First-principles data

We ran PET-OMat-S (machine-learned potential) on Sc₃In₂Al₃N₈ in Cm (+0.75% biaxial strain in the (010) plane) and found that its strain energy is 1.143 meV per atom and its avg. in-plane stress (+ = tension) is 2.159 GPa.

When BaCaNb₂O₆ in P4/mmm (+1.5% biaxial strain in the (110) plane) is calculated with PW91, the density of states within about 0.2 eV of the Fermi energy is 0.259 states/eV per atom.

When InPbS₂ in P4/mmm is calculated with MACE-MPA-0 (machine-learned potential), the VRH shear modulus G is 20.72 GPa, the polycrystalline Young's modulus (Hill) is 55.15 GPa, the second-order elastic constant C11 is 81.29 GPa, the second-order elastic constant C12 is 52.61 GPa, the second-order elastic constant C13 is 28.44 GPa and the second-order elastic constant C33 is 106.9 GPa.

When an isolated sheet of WMoS₄ (+1% biaxial strain in its plane) is calculated with DFT-PBE, the E_vac − E_VBM is 5.79 eV.

When tetragonal BaTiO3 in P4mm (+1% biaxial strain in the (001) plane) is calculated with DFT-PBEsol (remark: without LO-TO splitting), the highest Γ-point phonon frequency is 501 cm-1. When unstrained BaTiO3 (P4mm) is measured, the highest zone-centre phonon is 515 cm⁻¹ (single crystal, Raman).

We ran PET-OMat-S+D3(BJ) (machine-learned potential) on Cd₃HgTe₄ in P-43m (+2% biaxial strain in the (001) plane, other dimensions held) and found that its strain energy is 6.920 meV per atom and its avg. in-plane stress (+ = tension) is 1.523 GPa.

We ran DFT-PBEsol on Li2La2Si2Ge in Cmc21 and found that its formation energy is -0.67 eV atom⁻¹.

We ran AM05 on SrSiSb in R3 and found that its density of states within about 0.4 eV of the Fermi energy is 0.444 states/eV per atom.

When monoclinic lanthanum orthotantalate in P2₁/c is calculated with HSE06@PBE, the calculated band gap is 5.33 eV.

We ran rVV10 on TiFeTe₄ in P2/m (-3% biaxial strain in the (100) plane) and found that its magnetization M is 0.00 μ_B/atom.

We ran DFT-PBE on fluorite-type SrCl2 in Fm-3m and found that its lowest Γ-point phonon frequency excluding acoustic modes (imaginary reported as negative) is 125.9 cm-1, its average ε∞ is 2.879, its long-wavelength index of refraction (isotropic average) is 1.697 and its signed birefringence (nε − nω) is 0.000. Experiment gives it an electronic permittivity of 2.72 (fluorite, low temperature) and a refractive index of 1.65 (at 589 nm).

We ran DFT-PBE on zinc blende indium monophosphide in F-43m and found that its electron effective mass is 0.04 m₀. Experimentally, it has an electron mass of 0.077 m_e (at Γ).